Computed values

Calculations on LaScO3 [Pmm2] (on the lattice of GdScO3) with PBE yield an average nearest-neighbour interatomic distance of 2.152 angstrom and a mean bond length between the La site and its 6 nearest neighbours of 2.387 angstrom.
Calculations on MnCoNi6 [P4/mmm] (+1% uniaxial strain along [001]) with MACE-MPA-0 (machine-learned potential) yield a strain energy Es of 0.655 meV per atom and a stress along the uniaxial loading direction (positive for tension) of 1.908 GPa.
With LDA, we obtain for InGa5Se6 [Cm] (remark: doubtful: it includes the strain energy of another functional's geometry) a formation energy of -0.53 eV per atom.
With LDA, we obtain for SrMg2FeH8 [P-3m1, #164] a computed band gap of 1.52 eV.
Calculations on YInN2 [P4/mmm, #123] (uniaxial [110] strain of +2%) with PBE yield a computed band gap of 0.00 eV.
With MACE-MPA-0 (machine-learned potential), we obtain for LaYTi2O6 [P4/mmm, #123] a mean atomic volume of 12.1 Å³/atom.
With r2SCAN+D3(BJ), we obtain for zinc-blende InSb a mean atomic volume of 34.3 Å³/atom. Measurements on it find a volume of 33.98 Å³/atom (diffraction).
With PBEsol, we obtain for Li2TaNbO6 [Fm-3m, #225] (at a pressure of 7.5 GPa) (remark: doubtful) a me* of 0.38 m0.
Calculations on SnMgO2 [Imma, #74] (+3% biaxial strain in (001), no Poisson relaxation) with rev-vdW-DF2 yield an average nearest-neighbour interatomic distance of 2.094 angstrom, a shortest bond length from O to its first coordination sphere of 2.036 angstrom and a maximum first-shell bond length around oxygen of 2.268 angstrom.
Calculations on C15 ZrV2 [Fd-3m, #227] (biaxial ε∥ = +1%, (110) plane) with PBE yield a density of states within about 0.2 eV of the Fermi energy of 1.874 states/eV per atom.
Calculations on BC2N [Pmm2, #25] (-2.25% biaxial strain in (100), no Poisson relaxation) with HSE06@PBE yield a computed band gap of 2.91 eV. In the lab, unstrained BC2N (phase not stated) shows a band gap of 2.0 eV.
With GW (G0W0 from PBE), we obtain for ZrTiCl8 [P2] a computed band gap of 5.00 eV.
Calculations on HfNbSe4 [P2/m, #10] (at a pressure of 1 GPa) with r2SCAN+D3(BJ) yield a unit-cell parameter a of 6.093 angstrom, a unit cell dimension b of 3.584 angstrom, a unit cell dimension c of 6.236 angstrom, a density ρ of 7.162 g/cm³, an average nearest-neighbour interatomic distance of 2.611 angstrom and a shortest bond length from Se to its first coordination sphere of 2.604 angstrom.
With PBE, we obtain for CaC2-type BaC2 a formation energy of 0.00 eV per atom. Measurements on it find a formation enthalpy of -18 kcal/mol (298 K).
With r2SCAN, we obtain for In [I4/mmm] a second-order elastic constant C44 of 2.88 GPa. As measured, it has a C44 of 6.51 GPa (tetragonal, single crystal).
With PBE, we obtain for WSi [Cmmm, #65] a mean atomic volume of 14.6 Å³/atom.
With PBE, we obtain for HfZr3O8 [P-4m2] (-2.4% biaxial strain in the (001) plane) a me* of 0.96 m0.
With PBE, we obtain for Cd2HgZnS4 [P3m1, #156] (biaxial ε∥ = -0.8%, (0001) plane) a directionally averaged hole effective mass (harmonic mean) of 0.279 m0, a strain energy Es of 1.040 meV per atom and a ⟨σ∥⟩ (tension positive) of -0.746 GPa.
Calculations on HfTi4C2N3 [R3m, #160] (biaxial ε∥ = +0.5%, (0001) plane) with PET-OMat-S (machine-learned potential) yield a strain energy Es of 0.819 meV per atom and a ⟨σ∥⟩ (tension positive) of 2.534 GPa.
Calculations on B2 NbRu [Pm-3m, #221] with LDA yield a mean atomic volume of 15.1 Å³/atom. Experimentally, it has a volume of 16.14 Å³/atom (diffraction).
Calculations on Na2Zn [I4/mcm, #140] with PBE yield a lowest ω_opt(Γ) (< 0 if imaginary) of 55.98 cm⁻¹.
With PBE, we obtain for PtCo3GeSi3 [R3, #146] a computed band gap of 0.00 eV.
Calculations on cubic BaFeO3 [Pm-3m] (spins alternating (001) planes) with PBE yield a density of states within about 0.4 eV of the Fermi energy of 0.256 states/eV per atom, a largest on-site spin moment of 2.989 μB and a ΔE relative to the FM-initialized calculation of 44.46 meV per Fe atom.
Calculations on CuPt-ordered InGaSb2 [R3m] with WC (remark: doubtful) yield a modulus of rigidity (Hill average) of 23.35 GPa, an E_VRH of 59.92 GPa, a Hill-averaged Poisson ratio of 0.283, an estimated Vickers hardness (empirical correlation) of 3.526 GPa, a longitudinal sound velocity vl (polycrystalline) of 3.739 km s⁻¹ and a S-wave velocity of the polycrystalline material of 2.056 km s⁻¹.
Calculations on LiF [Pm-3m] with GW (G0W0 from PBE) yield a computed band gap of 12.02 eV. Measurements on LiF (Fm-3m) find a band gap of 14.2 eV (bulk).
Calculations on PbGeO3 [Cmcm, #63] with r2SCAN+rVV10 yield a computed min. direct gap of 2.304 eV.
With PBE, we obtain for InAlPSb [Pmm2, #25] (biaxial ε∥ = -1%, (001) plane) (remark: without LO-TO splitting) a highest Γ-point phonon frequency of 358 cm⁻¹.
With PBE, we obtain for Si3C2Ge [Imm2, #44] (biaxial ε∥ = -1%, (001) plane) a density of states within about 0.2 eV of the Fermi energy of 0.136 states/eV per atom and a ⟨σ∥⟩ (tension positive) of -1.954 GPa.
Calculations on TaNbW2O8 [Cmmm, #65] with LDA yield a mean atomic volume of 11.2 Å³/atom.
With vdW-DF-cx, we obtain for K5Cl4I [R-3m, #166] a bulk modulus B0 of 16 GPa.
Calculations on AlB2-type VB2 [P6/mmm] with r2SCAN yield a lowest ω_opt(Γ) (< 0 if imaginary) of 480.3 cm⁻¹.
With PBEsol, we obtain for Al4As3Sb [Cm, #8] (biaxial ε∥ = +4.5%, (010) plane) (remark: doubtful: the gap is so narrow that the bands may be inverted) a me* of 0.07 m0.